First-principles data

NiAu₄Ag (P4/mmm) | HSE06 | formation enthalpy: 0.05 eV per atom
HfNi₂B₂ (I4/mmm) | rMS-RPBEl | average volume per atom: 10.1 Å³ per atom
YSc₃C₂Se₂ (P3m1) | PBEsol | average volume per atom: 16.8 Å³ per atom
Mg₂HgO₃ (C2/c) | PBEsol (remark: without LO-TO splitting) | highest-frequency Γ mode without LO–TO splitting: 498 cm⁻¹
Mg₂ZnCdTe₄ (I4̄) | r2SCAN | electron effective mass: 0.16 mₑ
SrLaZn₂Sb₂ (P3̄m1) | PBEsol (remark: doubtful) | c-axis Drude plasma frequency: 3.382 eV | bulk resistivity × MFP, c direction: 18.58 10⁻¹⁶ Ω m²
ordered Mg₁.₇₅Zn₀.₂₅Ge (P4̄3m) | HSE06 | average volume per atom: 21.2 Å³ per atom
Ra₂SrCaBr₈ (C2/m) | r2SCAN | mass density: 4.617 g/cm^3 | average nearest-neighbor distance: 3.168 Å | length of lattice vector a: 17.58 Å | cell length b: 5.418 Å | lattice constant c: 9.349 Å | conventional unit cell angle β: 100.1 degrees
ordered InAs₀.₈Sb₀.₂ (I4̄) | r²SCAN+rVV10 (remark: doubtful: the gap is so narrow that the bands may be crossed or inverted) | theoretical min. direct gap: 0.016 eV
A15 Nb₃Bi | PBEsol | average volume per atom: 18.7 Å³ per atom
NbVO₅ (P4/nmm), at a pressure of 3 GPa | B1WC | theoretical min. direct gap: 3.066 eV
Au₂Cu₃ (I4/mmm), at a pressure of 3 GPa | PET-OMat-S (machine-learned potential) (remark: without LO-TO splitting) | highest-frequency Γ mode without LO–TO splitting: 205 cm⁻¹
SnSi₅C₆ (P1) | PET-OMat-S (machine-learned potential) | average volume per atom: 11.8 Å³ per atom
In₆NP₄As (P3m1) | optPBE-vdW | lowest zone-centre optic mode frequency (negative when imaginary): 32.46 cm⁻¹
Ag₂PbGeCl₆ (R3) | PBEsol | modulus of rigidity (Hill average): 3.96 GPa | polycrystalline Young's modulus (Hill): 11.25 GPa | elastic modulus C11: 30.34 GPa | elastic modulus C12: 24.60 GPa | elastic modulus C13: 19.45 GPa
2H-tantalum(IV) sulfide, -3% (0001) biaxial strain | MS1 | DOS near EF (about ±0.2 eV): 0.701 states/eV per atom
GaAl₂N₃ (Imm2), -0.75% [001] uniaxial strain | MACE-MPA-0 (machine-learned potential) | average volume per atom: 11.0 Å³ per atom
BeZn3S4 (P-43m) | r2SCAN | mass density: 3.806 g/cm^3 | average nearest-neighbor distance: 2.213 Å | length of lattice vector a: 5.259 Å | mean Be-site bond distance (CN = 4): 2.146 Å
M-type lutetium tantalate (C2/c) | WC | theoretical bandgap energy: 4.05 eV
LaNiSn₂Ge (I4mm) | PBEsol | lowest zone-centre optic mode frequency (negative when imaginary): 83.73 cm⁻¹ | ab-plane electron-phonon resistivity at 300 K: 15.23 μΩ-cm | phonon-limited resistivity along the c axis at 300 K: 51.53 μΩ-cm | electron-phonon coupling strength λ: 0.259 | mean free path of electrons at 300 K: 11.58 nm
hexagonal La2O3 (P-3m1), +1.8% shear strain between [1-100] and [0001] | PBEsol (remark: without LO-TO splitting) | highest-frequency Γ mode without LO–TO splitting: 439 cm⁻¹; vs lab value: unstrained La2O3 (P-3m1): highest zone-centre phonon 408 cm⁻¹ (single crystal, Raman spectroscopy)
Sc₃AuGa₃Si₂ (P6̄2m) | PET-OMat-S (machine-learned potential) | average volume per atom: 17.8 Å³ per atom
GeSi₆C (P3m1), +0.5% (0001) biaxial strain | PBEsol (remark: without LO-TO splitting) | highest-frequency Γ mode without LO–TO splitting: 629 cm⁻¹
NaAlAsH (P6₃mc) | PET-OMat-S (machine-learned potential) | average volume per atom: 19.2 Å³ per atom
HfTi2SiO8 (Cmm2), at 1.5 GPa | r2SCAN | average volume per atom: 10.2 Å³ per atom
NaZn₂GaO₄ (I4̄2m), +2% biaxial strain parallel to (110), zero out-of-plane strain | LDA | elastic strain energy: 7.804 meV atom⁻¹ | mean in-plane stress σ∥ (positive = tensile): 5.105 GPa
MgZnGeO₄ (Imma) | WC (remark: doubtful) | hole conductivity effective mass (directional harmonic mean): 1.686 mₑ
ordered Al₀.₅In₀.₃₇₅Ga₀.₁₂₅ (P4/mmm) | r2SCAN | average volume per atom: 20.1 Å³ per atom
MgTa₃C (Pm3̄m) | HISS+SOC | theoretical bandgap energy: 0.00 eV
WTi₃N₄ (P3m1) | HSE06 | elastic modulus C33: 376.5 GPa | elastic modulus C44: 5.21 GPa | Poisson's ratio from the Hill-averaged bulk and shear moduli: 0.454 | longitudinal acoustic velocity (polycrystalline average): 6.295 km/s | transverse wave speed cT in a polycrystalline solid: 1.826 km/s | elastic Debye temperature θD: 272.1 K
Lu2AsTe (R3m) | SevenNet-0 (machine-learned potential) | lowest zone-centre optic mode frequency (negative when imaginary): 73.62 cm⁻¹
Pb₃CdSn₂S₆ (C2/m) | SevenNet-l3i5 (machine-learned potential) | modulus of rigidity (Hill average): 15.84 GPa | polycrystalline Young's modulus (Hill): 39.53 GPa | Poisson's ratio from the Hill-averaged bulk and shear moduli: 0.248 | longitudinal acoustic velocity (polycrystalline average): 2.756 km/s | transverse wave speed cT in a polycrystalline solid: 1.596 km/s | elastic Debye temperature θD: 178.2 K